DFT-PBEsol gives copper diselenide (space group #166) a resistivity at 300 K of a square wire 8 nm wide of 29.2 μΩ cm. DFT (r2SCAN) gives CaGeP2S6 (space group #7) a largest coupling of a shear thickness vibration of 7.6 %, a largest transverse coefficient e31,f of a clamped film of 0.43 C/m² and a largest harvesting figure e31,f²/ε of 1.6 GPa. hybrid DFT (HSE06) gives Ba5Hf3Sb2O15 (space group Cmcm) a computed band gap of 3.27 eV. r2SCAN+rVV10 predicts that Li3TiS3Br (space group Amm2) has an energy of formation of -1.57 eV/atom. hybrid DFT (HSE06) predicts that HfSrAs2 (space group #166) has a computed band gap of 0.00 eV. phonons at Γ and the response to a field (r2SCAN+rVV10) gives CaSnN2 (space group R-3m) (temperature: 300, carriers: holes, doping: 19) a static permittivity, as AMSET was given it of 20.3 and a polar phonon's effective energy of 75 meV. r2SCAN, with a core hole predicts that Pt2BaP4 (space group #139) (element: Pt) has a mean Pt 4f7/2 binding energy with a core hole of 72.23 eV and a range of the Pt 4f7/2 binding energies over the sites of 0.00 eV. r2SCAN+rVV10 predicts that Lu8Te (space group #189) has a highest plasma frequency of 4.02 eV and a ratio of the highest to the middle plasma frequency of 2.4. DFT (r2SCAN) gives Be2ThH2 (space group #53) an energy of formation of -0.30 eV/atom. r2SCAN+rVV10 gives CdCl2-type cadmium bromide a density of 5.24 g/cm³, an energy above competing phases of -110 meV/atom and a cohesive energy of 2.48 eV/atom. Experimentally, CdBr2 (R-3m) has a density of 5.192 g/cm³ (C19) and a cohesive energy of 2.25 eV per atom (heats of formation). DFT (r2SCAN) gives Y5AlGe2 (space group Ama2) an energy of formation of -0.73 eV/atom. DFT (r2SCAN) gives AlAuMg (space group #216) a width of the clear window above the lowest plasmon of 0.00 eV, a width of the hyperbolic range of photon energy of 0.00 eV, a chroma C* of 18, a lightness L* of 94, a redness a* of -5 and a yellowness b* of 17. DFT (r2SCAN) predicts that Pd9In2Sn (space group P4/mmm) has a share of sunlight that a flat surface absorbs of 37 %, a plasmonic quality −ε1/ε2 at 633 nm of 0.43, a reflectance at 633 nm of 69 %, a transmittance of daylight through a film 10 nm thick of 19 %, a contrast of the reflectance between polarisations at 633 nm of 0 points and a ratio of the second-greatest to the greatest of the three principal plasma energies of 1. r2SCAN+D4 predicts that AsOI (space group P21) has a net moment of 0.00 μB/atom. DFT (r2SCAN) predicts that Rb4BrF3 (space group #166) has an energy of formation of -2.61 eV/atom. DFT (r2SCAN) predicts that barium metaniobate (space group #160) has a volume of 14.0 Å³/atom. In the lab, BaNb2O6 (P21/c) shows a volume of 13.86 Å³/atom (diffraction). DFT (r2SCAN) predicts that InRbO2 (space group #166) (temperature: 300, carriers: electrons, doping: 19) has a polar phonon's effective energy of 53 meV and a longitudinal modulus, as AMSET was given it of 167 GPa. r2SCAN+rVV10 gives Sb2SiO5 (space group #15) a density of 5.33 g/cm³, an energy above competing phases of 27 meV/atom and a cohesive energy of 5.11 eV/atom. r2SCAN+rVV10 predicts that Bi2CaSe4 (space group #119) has a net moment of 0.00 μB/atom. AMSET (r2SCAN's bands fitted to HSE06's, with spin-orbit coupling) predicts that TiInSbO6 (space group #102) (temperature: 300, bands: hse06, carriers: holes, doping: 19) has a Seebeck coefficient with 10¹⁹ holes per cm³ at 300 K by AMSET of 307 μV/K, a peak power factor with holes at 300 K by AMSET of 6.3 μW/(cm K²) and a peak figure of merit with holes at 300 K for an assumed lattice of 0.16. DFT (r2SCAN) predicts that MoVRbO6 (space group #62) has an energy of formation of -2.33 eV/atom. DD-r2SCANH with spin-orbit coupling gives Na2TlGe3Cl9 (space group P3c1) a computed band gap of 4.57 eV. DFT (r2SCAN) gives WGa4 (space group Im-3m) a volume of 20.0 Å³/atom. HSE06 with spin-orbit coupling predicts that TaIn3Se4 (space group #217) has an excess of the least direct gap over the band gap by HSE06 with spin-orbit coupling of 0.00 eV and a narrowing of HSE06's band gap by spin-orbit coupling of 0.04 eV.